DFT results

Compound; Space group; lab value; Method; Remark; Result
germanium telluride (GeTe); Cmcm; GeTe (R3m): formation enthalpy -7.8 kcal/mol (298 K); SG4; doubtful: it includes the strain energy of another functional's geometry; heat of formation 0.04 eV atom⁻¹
ordered Sc₀.₅In₀.₂₅Al₀.₂₅N; Pm; -; HSE06; without LO-TO splitting; highest optical phonon frequency at Γ 685 cm⁻¹
SrSnO3; C2/m; SrSnO3 (Pnma): thermal conductivity 4.5 W/(m K) (polycrystal, 295 K); PET-OMat-S (machine-learned potential); -; "isotropic average of the lattice thermal conductivity tensor at 300 K 5.193 W/(m·K); isotopically pure lattice thermal conductivity κ_pure at 300 K, averaged over x, y and z 5.213 W/(m·K)"
Ni₂PtZn; I4̄m2; -; LDA (VWN); -; "electronic DOS in a window of about ±0.2 eV centered on the Fermi energy 1.260 states/eV per atom; average band velocity magnitude at EF 2.039 10⁵ m/s; spin polarization near EF -46.37 %; largest atomic spin magnetic moment 0.452 μB"